TASK gives RbKCa2As2 (P4mm, tetragonal) a mean electron effective mass of 0.93 electron masses.
DFT-PBEsol predicts that ScZrInGa (P4mm, tetragonal) has an elastic constant C33 of 143.2 GPa, an elastic constant C44 of 71.24 GPa, a Drude plasma energy (mean over directions) of 3.802 eV, a Drude plasma energy (in the basal plane) of 4.335 eV, a Drude plasma energy (along c) of 2.404 eV and a resistivity times mean free path, ρλ (mean over directions) of 13.92 10⁻¹⁶ Ω m².
HSE12s+SOC predicts that TiTaWAl (P4mm, tetragonal) has a theoretical band gap of 0.00 eV.
PET-MAD-S 1.6 (machine-learned potential) predicts that MgZn4Se3Te2 (R3m, rhombohedral) has an elastic constant C44 of 20.58 GPa, a Poisson's ratio (Hill average) of 0.296, a longitudinal speed of sound in a polycrystal of 4.087 km/s, a transverse speed of sound in a polycrystal of 2.201 km/s and an elastic Debye temperature of 247.7 K.
DFT-PBEsol predicts that La2AlSi (Amm2) has a density of states within about 0.2 eV of the Fermi level of 0.936 states/eV per atom, a mean Fermi velocity of 2.596 10⁵ m/s, a shear modulus (Hill average) of 22.45 GPa, a Young's modulus (Hill average) of 59.58 GPa, a Poisson's ratio (Hill average) of 0.327 and a longitudinal speed of sound in a polycrystal of 4.077 km/s.
vdW-DF3-opt2 gives InAlGa2As4 (I-4) an energy of mixing from InGa3As4 and InAl3As4 in the I-42m structure of 2.511 meV/atom.
DFT-HSE06 predicts that TaNbCr4 (F-43m, cubic) has a lowest optical phonon at the zone centre (negative if imaginary) of 167.7 cm⁻¹.
As measured, unstrained BaO (Fm-3m) has a highest zone-centre phonon of 146 cm⁻¹ (infrared TO mode). AM05 gives B8 baria (+1% (10-10) biaxial strain) (remark: without LO-TO splitting) a highest zone-center phonon frequency of 421 cm⁻¹.
revPBE0 gives WMoO6 (R3m, rhombohedral) (at p = 6 GPa) a theoretical band gap of 4.17 eV.
DFT-r2SCAN predicts that K2AgSbO4 (I-4, tetragonal) (+1% (001) biaxial strain) has a volume of 18.3 Å³ per atom.
As measured, CdIn2S4 (Fd-3m) has a volume of 22.48 Å³/atom (diffraction). BLYP gives cadmium thioindate (I4/m, tetragonal) a volume of 30.4 Å³ per atom.
DFT-HSE06 predicts that Co2RuSi2 (Fmmm) has a theoretical band gap of 0.00 eV.
DFT-r2SCAN predicts that ScHfN2 (R-3m, rhombohedral) has a density of 9.104 g/cm³, a mean distance to the nearest neighbour of 2.248 Å, a lattice constant a of 3.189 Å, a lattice constant c of 15.63 Å and a mean distance from the Hf site to its 6 nearest neighbours of 2.240 Å.
MACE-MPA-0 (machine-learned potential) gives Pb2Zn2SSe3 (R3m, rhombohedral) a formation energy of -0.52 eV per atom.
PET-OMat-S+D3(BJ) (machine-learned potential) gives NaInBr4 (I-4, tetragonal) a lowest optical phonon at the zone centre (negative if imaginary) of 36.60 cm⁻¹.
Experiment gives unstrained LaC2 (tI6 (CaC2 type), I4/mmm) a band gap of 0 eV (a metal, no gap). HISS predicts that lanthanum carbide (I4/mmm, tetragonal) (in the EuC2 lattice) has a theoretical band gap of 0.00 eV.
DFT-r2SCAN gives CsRb2AuC4N4 (Cc) a mean distance from Cs to its 10 nearest neighbours of 3.391 Å and a mean distance from Rb to its 10 nearest neighbours of 3.254 Å.
PET-OMat-S (machine-learned potential) gives niobium diboride (P6_3/mmc, hexagonal) (remark: without LO-TO splitting) a highest zone-center phonon frequency of 848 cm⁻¹.
DFT-r2SCAN predicts that BaCaZn2Ag2 (P-3m1) has a formation energy of -0.27 eV per atom.
DFT-PBEsol gives SrPbCdO2Cl2 (Cm) a volume of 21.0 Å³ per atom.
WC gives KLiHgTe2 (I-4m2, tetragonal) a theoretical band gap of 0.47 eV.
PET-OMAD-S (machine-learned potential) predicts that ilmenite-type cadmium metastannate (remark: without LO-TO splitting) has a highest zone-center phonon frequency of 588 cm⁻¹.
DFT-HSE06 gives W2IrRh (P4/mmm) a lowest optical phonon at the zone centre (negative if imaginary) of 117.4 cm⁻¹.
DFT-PBEsol predicts that LaInAl2N4 (I-4) (remark: doubtful) has a hole mass (harmonic mean over directions) of 1.323 m_e.
DFT-PBEsol gives AuInSn (R-3m, rhombohedral) a bulk modulus of 75 GPa.
DFT-PBEsol predicts that orthorhombic beryllium silicon nitride (+1.6% (001) biaxial strain) has a theoretical smallest direct gap of 5.171 eV.
DFT-HSE06 predicts that Ba3Ca3Bi2SbH3 (R32) has a theoretical band gap of 1.23 eV.
In the lab, Si0.5Ge0.5 (diamond-type random alloy, Fd-3m) shows a highest zone-centre phonon of 490 cm⁻¹ (film, 300 K, Raman scattering). DFT-r2SCAN predicts that SiGe (P6_3mc, hexagonal) (+1% equibiaxial strain in (10-10), other strain components zero) (remark: without LO-TO splitting) has a highest zone-center phonon frequency of 407 cm⁻¹.
MACE-MPA-0 (machine-learned potential) predicts that Ti3Mo2 (R-3m, rhombohedral) has a volume of 16.2 Å³ per atom.
PET-OMat-S (machine-learned potential) gives CaZr2Co2 (I4/mmm, tetragonal) a bulk modulus of 85 GPa.
DFT-r2SCAN gives InSn (P4/mmm, tetragonal) (at p = 1 GPa) (remark: without LO-TO splitting) a highest zone-center phonon frequency of 89 cm⁻¹.
PBEsol+DMFT predicts that VS2 (R3m) has a largest lasting moment of a d shell in the paramagnet of 0.473 μB, a largest instantaneous moment of a d shell of 1.806 μB and a mass enhancement of the quasiparticles of 1.491.